Simulation summary

crystal & space group & system & experiment & functional & remark & E_f [eV/atom] \\
\hline
β-Si3N4 & P63/m & started as P63 & formation enthalpy -1.226 eV/atom (powder, 298.15 K, fluorine combustion calorimetry) & GGA-PBE & doubtful: it includes the strain energy of another functional's geometry & -1.09 \\
Ga3N2P & P3m1 & - & - & PET-OMAD-S (machine-learned potential) & - & -0.32 \\
Pt2CuIn & P4/mmm & - & - & MACE-MPA-0 (machine-learned potential) & - & -0.37 \\
Al4PAsSb2 & I-42m & - & - & MS2 & - & -0.41 \\
HfMoC2 & P-4m2 & - & - & vdW-DF-cx & - & 0.03 \\
VMoN2 & P-6m2 & - & - & GGA-PBEsol & - & -0.93 \\
HfTa3Al2C2 & P3m1 & - & - & PET-OMat-S (machine-learned potential) & - & -0.60 \\
CsK3Cl4 & Pm-3m & - & - & PET-OMAD-S (machine-learned potential) & - & -1.96 \\
YZnSn & P63/mmc & - & - & DFT-LDA & doubtful: it includes the strain energy of another functional's geometry & -0.60 \\
NbTa2VC4 & P4/mmm & - & - & MACE-MPA-0 (machine-learned potential) & - & -0.59 \\
AgCuSn2 & P-3m1 & - & - & GGA-PBEsol & - & -0.04 \\
WSiC2 & P3m1 & - & - & PET-OMAD-S (machine-learned potential) & - & 0.32 \\
Mo3TiN4 & Pm-3m & - & - & vdW-DF-cx & - & -0.71 \\
YScIn2N4 & P4mm & - & - & r²SCAN & - & -1.00 \\
ordered Ga0.5Al0.5Sb & R3m & - & - & DFT-LDA & - & -0.14 \\
beta-LiAl & - & - & formation enthalpy -48.1 kJ/mol (298 K) & SevenNet-0 (machine-learned potential) & - & -0.18 \\